First-principles data

* UNi<sub>4</sub>Zn (F-43m, cubic): r2SCAN+SOC average volume per atom 13.1 Å³/atom
* NbTaGe (I4/mmm, tetragonal): GGA-PBEsol average volume per atom 17.0 Å³/atom
* GeSnC (Fdd2, orthorhombic): r²SCAN average volume per atom 18.5 Å³/atom
* Co<sub>4</sub>NiAg<sub>3</sub> (R-3m, rhombohedral): PET-OMat-S (machine-learned potential) average volume per atom 13.5 Å³/atom
* MgCdS<sub>2</sub> (P-3m1, trigonal): MACE-MPA-0 (machine-learned potential) average volume per atom 19.5 Å³/atom
* Cs<sub>3</sub>AsO<sub>4</sub> (Imm2, orthorhombic): HSE average volume per atom 24.5 Å³/atom [experimental value: Cs3AsO4 (Pnma): volume 23.30 Å³/atom (diffraction)]
* ScRh<sub>4</sub>Ga<sub>3</sub> (Pmmm, orthorhombic): MS-PBEl average volume per atom 14.2 Å³/atom
* HfTiPt<sub>9</sub>In (I4/mmm, tetragonal), at 4 gigapascals: r²SCAN average volume per atom 15.5 Å³/atom
* HfZr<sub>2</sub>Pt<sub>4</sub>Ge<sub>4</sub> (Immm, orthorhombic), at 6 gigapascals: r²SCAN average volume per atom 16.6 Å³/atom
* Cd<sub>6</sub>Ni (R-3, rhombohedral): SevenNet-l3i5 (machine-learned potential) average volume per atom 20.2 Å³/atom
* KV<sub>2</sub>S<sub>2</sub>O (P4/mmm, tetragonal), (001) plane strained biaxially by +0.8%: HSE average volume per atom 18.6 Å³/atom
* Rb₂PdPtO₄ (C2), Amm2 ordering: r²SCAN average volume per atom 21.5 Å³/atom
* Ca<sub>4</sub>Zr<sub>3</sub>O<sub>10</sub> (I4/mmm, tetragonal), at 4 gigapascals: PET-OMat-S (machine-learned potential) average volume per atom 14.0 Å³/atom
* Ag<sub>4</sub>CuAuBi<sub>2</sub>Te<sub>8</sub> (I-4m2, tetragonal): r²SCAN average volume per atom 29.0 Å³/atom
* Ga4AlSb2As3 (Imm2): PET-MAD-S 1.6 (machine-learned potential) average volume per atom 25.2 Å³/atom
* AgAlGeS<sub>4</sub> (I-4, tetragonal), +2% uniaxial deformation along [001]: DFT-LDA average volume per atom 21.2 Å³/atom